DFT results

[RPBE] lanthanum arsenide [P6_3/mmc, #194], starting prototype: NiAs: bulk modulus = 57 GPa; vs measured: LaAs (Fm-3m): bulk modulus 92 GPa
[DFT (PBEsol)] monteponite (cadmium oxide): bulk modulus = 147 GPa; vs measured: bulk modulus 148 GPa (monteponite, isothermal)
[PET-OMAD-S (machine-learned potential)] V4InC3 [P6_3/mmc, #194]: bulk modulus = 200 GPa
[DFT (PBEsol)] Ta3Al5 [Pmmm, #47]: bulk modulus = 150 GPa
[DFT-LDA] beta′-AgZn [Pm-3m]: bulk modulus = 133 GPa
[PET-OMat-S (machine-learned potential)] MoSnS4 [Cmmm, #65]: bulk modulus = 76 GPa
[SevenNet-0 (machine-learned potential)] Ag2NiSn [Pmm2, #25]: bulk modulus = 63 GPa
[GFN1-xTB (tight binding)] SnSi5 [Imm2, #44], using the GeSi5 cell parameters: bulk modulus = 103 GPa
[PET-OMat-S (machine-learned potential)] CoNi3Ge2Si2 [Pm, #6]: bulk modulus = 157 GPa
[DFT (PBE)] scheelite zirconium germanate: bulk modulus = 202 GPa; vs measured: bulk modulus 238 GPa (high-pressure angle-dispersive powder X-ray diffraction)
[PET-MAD-S 1.6 (machine-learned potential)] HgZnSe2 [P6_3mc, #186]: bulk modulus = 52 GPa
[SevenNet-0+D3(BJ) (machine-learned potential)] HfZrGe2O8 [I-4, #82]: bulk modulus = 221 GPa